SrCa₅Te₆ [C2/m, monoclinic]
functional: GGA-PBEsol
volume: 32.0 Å³/atom

Pt2Mo-type VNi2 [Immm], -0.8% biaxial strain in the (010) plane
functional: GGA-PBEsol
volume: 10.9 Å³/atom
observed: unstrained VNi2 (Immm): volume 11.57 Å³/atom (diffraction)

scheelite-type ZrGeO₄, pressure: 10 GPa
functional: GGA-PBEsol
volume: 10.0 Å³/atom
observed: ZrGeO4 (I41/a) at ambient pressure: volume 10.41 Å³/atom (diffraction)

Ba4SiGeS4Se4 [Pm], -1.5% uniaxial strain along [010]
functional: r²SCAN
volume: 29.2 Å³/atom

PtN2 [Pa-3]
functional: r²SCAN
volume: 9.3 Å³/atom

LaScIn2N4 [Cmmm]
functional: rMS-RPBEl
volume: 14.0 Å³/atom

CrGaNb₂O₈ [C2/m, monoclinic]
functional: r²SCAN
volume: 12.5 Å³/atom

CaAu₂Sn₂ [P2₁/m, monoclinic]
functional: BEEF-vdW
volume: 26.3 Å³/atom

Ge₂N₂O [Cmc2₁, orthorhombic], biaxial ε∥ = +0.8%, (001) plane
functional: GGA-PBEsol
volume: 14.1 Å³/atom
observed: unstrained Ge2N2O (Cmc21): volume 13.68 Å³/atom (diffraction)

YAl₂ [P6/mmm, hexagonal]
functional: DFT-LDA
volume: 19.9 Å³/atom

ZrSnO₄ [Cmmm, orthorhombic], superlattice with 1/1 periodicity
functional: MS2
volume: 12.5 Å³/atom

PbNbNO2 [I4cm]
functional: GGA-PBEsol
volume: 13.5 Å³/atom

CdHg₅Te₆ [P31m, trigonal]
functional: GGA-PBEsol
volume: 34.5 Å³/atom

Ta₂W₃Ti₄ [P3̄m1, trigonal]
functional: BEEF-vdW
volume: 16.7 Å³/atom

KYS₂ [R3̄m, rhombohedral], biaxial ε∥ = +2%, (112̄0) plane
functional: DFT-LDA
volume: 24.9 Å³/atom
observed: unstrained KYS2 (R-3m): volume 25.54 Å³/atom (293 K, diffraction)

NiB [Cmcm], -3% uniaxial strain along [010]
functional: MACE-MPA-0 (machine-learned potential)
volume: 7.9 Å³/atom
observed: unstrained NiB (Cmcm): volume 8.02 Å³/atom (diffraction)

Sc₂InGaN₄ [C2/m, monoclinic]
functional: r²SCAN
volume: 11.3 Å³/atom

Ag₂Zn [I4/mmm, tetragonal], biaxial ε∥ = +1.2%, (100) plane
functional: HSE12s
volume: 16.9 Å³/atom

HfTi₂B₆ [P6/mmm, hexagonal]
functional: MS2
volume: 9.0 Å³/atom

Sr2FeAgO6 [R-3]
functional: HSE
volume: 12.1 Å³/atom

ZnHgS₂ [Pmn2₁, orthorhombic], biaxial ε∥ = +0.75%, (001) plane
functional: GGA-PBEsol
volume: 23.1 Å³/atom

TiGaSi [Cmcm], at 6 GPa
functional: HSE
volume: 14.2 Å³/atom

MgZnSe₂ [P4̄m2, tetragonal], superlattice with 2/2 periodicity
functional: GGA-PBEsol
volume: 24.2 Å³/atom

Zn₂Si [Fm3̄m, cubic], biaxial ε∥ = +1%, (001) plane
functional: HSE
volume: 17.4 Å³/atom

In5As2Sb3 [R3m]
functional: r2SCAN+D4
volume: 32.1 Å³/atom

Tl₂CuAgS₂ [P4̄m2, tetragonal]
functional: rVV10
volume: 23.0 Å³/atom

NaLi3HfS4 [P-43m]
functional: vdW-DF3-opt1
volume: 23.7 Å³/atom

Au₃VS₃Se [R3m, rhombohedral]
functional: HSE
volume: 25.9 Å³/atom

Rh3Al [Pm-3m]
functional: r²SCAN
volume: 13.7 Å³/atom

BaSnN₂ [P4/nmm, tetragonal]
functional: SevenNet-0 (machine-learned potential)
volume: 18.5 Å³/atom

Fe₉Ge [C2/m, monoclinic]
functional: HSE
volume: 12.5 Å³/atom

Ru2SiP [P4/mmm]
functional: rev-vdW-DF2
volume: 12.7 Å³/atom